{"formula": "Ge1 Nb1", "sg": "#225", "xc": "LDA", "stiffness matrix element C44 [GPa]": 25.31, "Poisson's ratio (Hill)": 0.334, "aggregate compressional wave velocity VP [km/s]": 5.541, "transverse wave speed cT in a polycrystalline solid [km/s]": 2.766, "θD from the mean sound velocity [K]": 358.4}
{"formula": "lead zirconate titanate 50/50", "sg": "#123", "case": "initial space group P4/mmm", "xc": "SevenNet-l3i5 (machine-learned potential)", "stiffness matrix element C44 [GPa]": 69.08, "Poisson's ratio (Hill)": 0.293, "aggregate compressional wave velocity VP [km/s]": 5.824, "transverse wave speed cT in a polycrystalline solid [km/s]": 3.151, "θD from the mean sound velocity [K]": 437.6}
{"formula": "Al3 Co1 Ir1 Ni1", "sg": "#99", "xc": "PET-OMat-S (machine-learned potential)", "stiffness matrix element C44 [GPa]": 121.7}
{"formula": "As2 Ga3 P1", "sg": "#156", "case": "using the In3PAs2 cell parameters", "xc": "GFN1-xTB (tight binding)", "stiffness matrix element C44 [GPa]": 22.47, "Poisson's ratio (Hill)": 0.158, "aggregate compressional wave velocity VP [km/s]": 3.869, "transverse wave speed cT in a polycrystalline solid [km/s]": 2.465, "θD from the mean sound velocity [K]": 267.1}
{"formula": "Al1 La2 O6 Sc1", "sg": "#148", "xc": "SevenNet-l3i5 (machine-learned potential)", "stiffness matrix element C44 [GPa]": 64.10, "Poisson's ratio (Hill)": 0.305, "aggregate compressional wave velocity VP [km/s]": 6.662, "transverse wave speed cT in a polycrystalline solid [km/s]": 3.528, "θD from the mean sound velocity [K]": 508.1}
{"formula": "Au1 Ga2", "sg": "#225", "xc": "r2SCAN+D3(BJ)", "stiffness matrix element C44 [GPa]": 10.19, "Poisson's ratio (Hill)": 0.447, "aggregate compressional wave velocity VP [km/s]": 3.210, "transverse wave speed cT in a polycrystalline solid [km/s]": 0.994, "θD from the mean sound velocity [K]": 127.3, "observed": "Debye temperature 196 K (fluorite)"}
{"formula": "rock-salt tantalum(IV) carbide", "xc": "rVV10", "stiffness matrix element C44 [GPa]": 166.4, "Poisson's ratio (Hill)": 0.230, "aggregate compressional wave velocity VP [km/s]": 6.474, "transverse wave speed cT in a polycrystalline solid [km/s]": 3.835, "θD from the mean sound velocity [K]": 560.6, "observed": "C44 153 GPa (B1, single crystal, ultrasonics), Poisson's ratio 0.24 (experiment of Brown et al. 1966), Debye temperature 573 K (from elastic constants, per gram-atom of alloy)"}
{"formula": "Hg1 Mg3 S2 Te2", "sg": "#156", "xc": "PET-OMat-S (machine-learned potential)", "stiffness matrix element C44 [GPa]": 10.95}
{"formula": "As2 In3 Sb1", "sg": "#156", "xc": "PBEsol", "stiffness matrix element C44 [GPa]": 20.82, "Poisson's ratio (Hill)": 0.299, "HV (empirical estimate) [GPa]": 3.518, "aggregate compressional wave velocity VP [km/s]": 3.800, "transverse wave speed cT in a polycrystalline solid [km/s]": 2.036, "θD from the mean sound velocity [K]": 217.1}
{"formula": "Ba3 Hf2 O9 Zr1", "sg": "#164", "xc": "MACE-MPA-0 (machine-learned potential)", "stiffness matrix element C44 [GPa]": 98.66}
{"formula": "gadolinium sesquioxide", "sg": "#115", "xc": "PBEsol", "stiffness matrix element C44 [GPa]": 28.11, "largest local spin magnetic moment μ_spin [Bohr magnetons]": 6.767, "Poisson's ratio (Hill)": 0.320, "aggregate compressional wave velocity VP [km/s]": 4.786, "transverse wave speed cT in a polycrystalline solid [km/s]": 2.464, "θD from the mean sound velocity [K]": 326.5, "observed": "Gd2O3 (C2/m): Debye temperature 362 K (polycrystal, from elastic constants, sonic resonance); Gd2O3 (cubic, Ia-3): Poisson's ratio 0.276 (293 K)"}
{"formula": "Mg2GeSnO6", "sg": "R3", "xc": "SevenNet-0+D3(BJ) (machine-learned potential)", "stiffness matrix element C44 [GPa]": 66.33, "Poisson's ratio (Hill)": 0.292, "aggregate compressional wave velocity VP [km/s]": 7.030, "transverse wave speed cT in a polycrystalline solid [km/s]": 3.808, "θD from the mean sound velocity [K]": 575.0}